Task: estimate the r2SCAN result for ZrSe3 in P21/m.
Answer: atomic volume 25.0 A^3/atom
In the lab, ZrSe3 (P21/m) shows a volume of 23.89 Å³/atom (diffraction).

Q: What does PBE give for NbBr5 in P-1?
A: The atomic volume is 40.9 A^3/atom.
When it is measured, the volume is 30.28 Å³/atom (215 K, diffraction).

Q: What does HSE06 give for chalcopyrite zinc silicon diarsenide in I-42d, #122?
A: The atomic volume is 21.7 A^3/atom.

Task: estimate the LDA result for C15 RbBi2.
Answer: atomic volume 34.3 A^3/atom

Task: estimate the r2SCANh result for orthorhombic molybdenum hemicarbide.
Answer: atomic volume 12.3 A^3/atom

Q: What does vdW-DF-cx give for bixbyite-type thulium sesquisulfide?
A: The atomic volume is 23.9 A^3/atom.
In experiments on Tm2S3 (Ia-3), the volume is 24.35 Å³/atom (diffraction).

Task: estimate the rVV10 result for B2 caesium auride.
Answer: atomic volume 38.2 A^3/atom
Experiment gives it a volume of 38.60 Å³/atom (293 K, diffraction).

Q: What does revPBE+D3 give for BaMn2Sb2 in I4/mmm, #139 (remark: D3 may have made this false)?
A: The atomic volume is 26.0 A^3/atom.

Task: estimate the HSEsol result for eulytine-type BGO.
Answer: atomic volume 15.1 A^3/atom
When Bi4Ge3O12 (I-43d) is measured, the volume is 15.22 Å³/atom (diffraction).

Task: estimate the r2SCAN0 result for lanthanum oxytelluride (La2O2Te) in I4/mmm, #139.
Answer: atomic volume 22.3 A^3/atom
In the lab, it shows a volume of 22.26 Å³/atom (diffraction).

Q: What does r2SCAN+rVV10 give for chalcopyrite manganese germanium diarsenide?
A: The atomic volume is 23.1 A^3/atom.

Task: estimate the PBEsol result for Hg3Se2Br2 in C2/m, #12.
Answer: atomic volume 28.9 A^3/atom
When it is measured, the volume is 28.79 Å³/atom (diffraction).

Q: What does PBE give for CuAl2-type iron digermanide?
A: The atomic volume is 14.4 A^3/atom.

Task: estimate the PET-OMATPES (a learned potential that was trained on r2SCAN), at its own relaxed structure and not DFT's result for cubic strontium titanium oxide.
Answer: atomic volume 12.0 A^3/atom
In the lab, it shows a volume of 11.85 Å³/atom (diffraction).

Task: estimate the PBEsol result for Ba4Ge3S9Cl2 in P63, #173.
Answer: atomic volume 27.3 A^3/atom
As measured, it has a volume of 27.96 Å³/atom (293 K, diffraction).

Q: What does PBE give for hP12-WB2 in P63/mmc?
A: The atomic volume is 9.2 A^3/atom.
Measurements on it find a volume of 8.91 Å³/atom (diffraction).